DFT results

According to PBE, Na₆Cl₅Br [Cmmm] (under biaxial strain of -1% in the (010) plane) has an ε_s of 6.4.
At the PBEsol level, MgZn₃O₄ [P3m1] (under biaxial strain of -2.4% in the (11-20) plane) shows a cell volume per atom of 11.6 A^3/atom.
According to vdW-DF2, HfTi3Se8 [Cmmm] (on the lattice of HfZr3Se8) (remark: doubtful) has a N(E) within ~0.4 eV of E_F of 0.657 states/eV per atom and a spin polarization P close to the Fermi level of 55.30 %.
According to PET-MAD-S 1.6 (machine-learned potential), HfZr₂TiN₄ [Imm2] (under biaxial strain of +1.5% in the (001) plane) has a cell volume per atom of 11.6 A^3/atom.
According to LAK, Sr₂HfZrO₆ [P4/mmm] (remark: doubtful) has a hole effective mass m_h* harmonically averaged over directions of 1.272 m_e.
At the HSE06@PBE level, a sheet of In4TeSe2S shows a theoretical bandgap of 1.99 eV.
According to PBE, Na3OCl [Pm-3m] (-2% biaxial strain in the (001) plane) has a cell volume per atom of 18.4 A^3/atom. In experiments on unstrained Na3OCl (Pm-3m), the volume is 18.18 Å³/atom (diffraction).
At the PET-MAD-S 1.6 (machine-learned potential) level, YGa2N3 [P-3m1] shows a K_0 of 209 GPa.
According to PBE, hafnium zirconate [P-4m2] (-1.5% uniaxial deformation along [001], cell otherwise fixed) has a theoretical minimum direct energy gap of 4.239 eV.
At the r2SCAN level, SnGe₆C [P3m1] shows an a-axis lattice constant of 3.896 Å, a cell length c of 12.85 Å, a volumetric mass density of 5.569 g/cm^3, a mean NN distance of 2.301 Å, a min. Ge–1NN distance of 1.999 Å and a distance from Ge to its farthest first-shell neighbor of 2.666 Å.
At the PBE level, RbAu [Pm-3m] (-4.5% biaxial strain in the (001) plane) shows a strain energy of 11.70 meV atom⁻¹ and an avg. in-plane stress (+ = tension) of -1.126 GPa.
At the MACE-MPA-0 (machine-learned potential) level, RuIr2Si6 [P-3m1] (remark: without LO-TO splitting) shows a highest-frequency Γ mode without LO–TO splitting of 326 cm⁻¹.